RbBa2TiO4F [I4/mcm]
functional: G0W0 with spin-orbit coupling
calculated E_gap: 6.10 eV

monoclinic Ti-Nb-Mo-Sn compound TiNb4MoSn2 [Pm, #6]
functional: DFT-r2SCAN
calculated E_gap: 0.00 eV

InSbS [C2/m]
functional: DFT-HSE06
calculated E_gap: 1.41 eV

Ba2InSbSe5 [Cmc21]
functional: DFT-HSE06
calculated E_gap: 1.48 eV
measured: band gap 1.92 eV (powder)

rhombohedral strontium palladium oxide Sr2Pd3O8 [R-3m, #166]
functional: DFT-HSE06
calculated E_gap: 2.41 eV

SrCaO2 [R-3m]
functional: an optimally tuned hybrid with spin-orbit coupling
calculated E_gap: 5.93 eV

CdZn2O3 [Imm2], permittivity: HSE06
functional: an optimally tuned hybrid with spin-orbit coupling and HSE06's permittivity
calculated E_gap: 2.26 eV

orthorhombic Al2MgGeAs4 [Pmn2_1, #31]
functional: DFT-HSE06
calculated E_gap: 1.68 eV

orthorhombic Hg2TeF5 [Fmm2, #42]
functional: r2SCAN+rVV10
calculated E_gap: 0.00 eV

orthorhombic silver aluminium selenide [Pna2_1, #33]
functional: DFT-HSE06
calculated E_gap: 2.47 eV
measured: AgAlSe2 (I-42d): band gap 2.55 eV

monoclinic NaAsSeS [Pm, #6]
functional: DD-r2SCANH with spin-orbit coupling
calculated E_gap: 0.54 eV

orthorhombic ordered W0.5Mo0.5S2 [Pmmn, #59]
functional: HSE06+D3
calculated E_gap: 1.25 eV
measured: W0.5Mo0.5S2 (alloy, P63/mmc): band gap 1.4 eV (photoluminescence at ambient conditions)

tetragonal AlLi2BTe4 [I-4, #82]
functional: an optimally tuned hybrid with spin-orbit coupling
calculated E_gap: 2.92 eV

monoclinic ordered Ge0.75Si0.25S2 [C2, #5]
functional: optB86b-vdW
calculated E_gap: 1.47 eV

monoclinic cesium sodium gallium antimonide CsNa3Ga4Sb16 [Pm, #6]
functional: DFT-HSE06
calculated E_gap: 0.68 eV

AcTa7O19 [P1]
functional: DFT-HSE06
calculated E_gap: 3.89 eV

tetragonal germania [I4_1/amd, #141]
functional: G0W0 with spin-orbit coupling
calculated E_gap: 5.19 eV
measured: GeO2 (rutile, P42/mnm): band gap 4.68 eV

Nb2MoO8 [Cm]
functional: DD-r2SCANH with spin-orbit coupling
calculated E_gap: 3.14 eV

tetragonal Ga3AgSb2Te2 [P-4m2, #115]
functional: DFT-HSE06
calculated E_gap: 0.54 eV

Ga2PSe [P3m1]
functional: DD-RSH-CAM with spin-orbit coupling
calculated E_gap: 1.44 eV

MgCo2V2O8 [C2/m]
functional: r2SCAN+U
calculated E_gap: 2.73 eV

rhombohedral Si2O3Br2 [R3, #146]
functional: DFT-HSE06
calculated E_gap: 6.08 eV

monoclinic potassium magnesium phosphide K4MgP14 [C2/c, #15]
functional: DFT-HSE06
calculated E_gap: 2.81 eV

orthorhombic cesium aluminum antimonide CsAlSb4 [Pnma, #62]
functional: r2SCAN+rVV10
calculated E_gap: 0.63 eV